## Ca3BN3 (P4/mmm), biaxially strained by -3.6% in the (001) plane
SevenNet-l3i5 (machine-learned potential) results
average volume per atom: 14 Å³ per atom
measured: unstrained Ca3BN3 (P4/mmm): volume 14.78 Å³/atom (diffraction)

## GaBPSb (P3m1), biaxially strained by +3% in the (0001) plane
GLLB-SC results
electron effective mass: 0.25 m0

## tetragonal PbTiO3 (P4mm)
HSE06 results
calculated min. direct gap: 3.523 eV

## gallium arsenide (GaAs), uniaxial strain ∥ [110]: -2.4%
PBEsol results
mass density: 5.362 g cm⁻³
mean nearest-neighbor separation: 2.434 Å
shortest As–X distance (X in the first shell): 2.434 Å
longest As bond length in the first coordination shell: 2.450 Å
average lateral strain: 0.517 %
measured: unstrained GaAs (cubic, F-43m): density 5.32 g/cm³ (298 K)

## intermetallic W2IrCu (Pmm2)
r2SCAN results
bulk modulus: 303 GPa

## intermetallic Zr2Ni (I4/mcm), at 3 GPa
PBEsol results
relative change in volume ΔV/V0: -2.197 %

## zinc oxide (ZnO) (Cmc21)
PET-OMAD-S (machine-learned potential) results
elastic constant C44: 33.55 GPa
ν_VRH: 0.377
longitudinal sound speed in the polycrystalline material: 5.820 km/s
polycrystalline transverse sound velocity: 2.590 km/s
Debye temperature from elastic constants: 382.1 K
measured: ZnO (P63mc): longitudinal speed of sound 6340 m/s, Debye temperature 415 K; ZnO (zincite, P63mc): Poisson's ratio 0.357, transverse speed of sound 2.95 km/s

## anatase HfO2 (I41/amd)
HSE06 results
calculated min. direct gap: 6.392 eV
measured: HfO2 (monoclinic, P21/c): smallest direct gap 5.61 eV (powder, 300 K, diffuse reflectance)

## L12 NbZn3 (Pm-3m)
PBEsol results
bulk modulus: 139 GPa

## cooperite (PtS), at 6 GPa
PBEsol results
bulk modulus: 176 GPa

## cubic K3Bi
PET-MAD-S 1.6 (machine-learned potential) results
average volume per atom: 39 Å³ per atom
measured: K3Bi (P63/mmc): volume 45.17 Å³/atom (diffraction)

## ordered Ga0.5Al0.5Sb (C222)
r2SCAN results
a-axis lattice constant: 3.191 Å
lattice parameter b: 7.664 Å
lattice constant c: 7.681 Å
mass density: 6.015 g cm⁻³
mean nearest-neighbor separation: 2.811 Å

## Au2BiSn (P-6m2)
PBEsol results
ΔHf: -0.1 eV per atom

## potassium tantalum oxide (KTaO3) (Pm-3m), uniaxial strain ∥ [001]: -4.5%
PBEsol results
softest optical mode frequency at q = 0 (negative if unstable): -179.6 cm-1

## zinc-blende GaP (F-43m), on the lattice of AlP
GW (G₀W₀@PBE) results
calculated VBM–CBM gap: 2.1 eV
measured: GaP (F-43m): band gap 2.3 eV (p-type)

## ordered Ge0.5Si0.5C (R3m)
GFN1-xTB (tight binding) results
average volume per atom: 12 Å³ per atom

## CoRuAl2 (P4/mmm)
PBEsol results
average volume per atom: 12 Å³ per atom

## sodium chloride (NaCl)
HSE06@PBE results
calculated VBM–CBM gap: 6.5 eV
measured: band gap 8.8 eV (cubic)

## antifluorite K2Te
GW (G₀W₀@PBE) results
calculated VBM–CBM gap: 3.7 eV

## bct In, biaxially strained by +1% in the (110) plane
PBE+D4 results
average volume per atom: 26 Å³ per atom
measured: unstrained In (I4/mmm): volume 26.02 Å³/atom (diffraction)

## ordered Si0.5Ge0.5 (P-6m2)
PBE results
harmonic mean of the directional hole effective masses: 0.152 m0

## cubic RuSe2, at 1.5 GPa
PET-OMAD-S (machine-learned potential) results
remark: without LO-TO splitting
highest Γ-point phonon frequency: 277 cm-1

## cadmium telluride (CdTe)
PBE results
calculated min. direct gap: 0.585 eV
measured: band gap 1.5 eV (sphalerite, at Γ)

## copper mercury iodide (Cu2HgI4) (P-42m)
LDA results
ΔHf: -0.6 eV per atom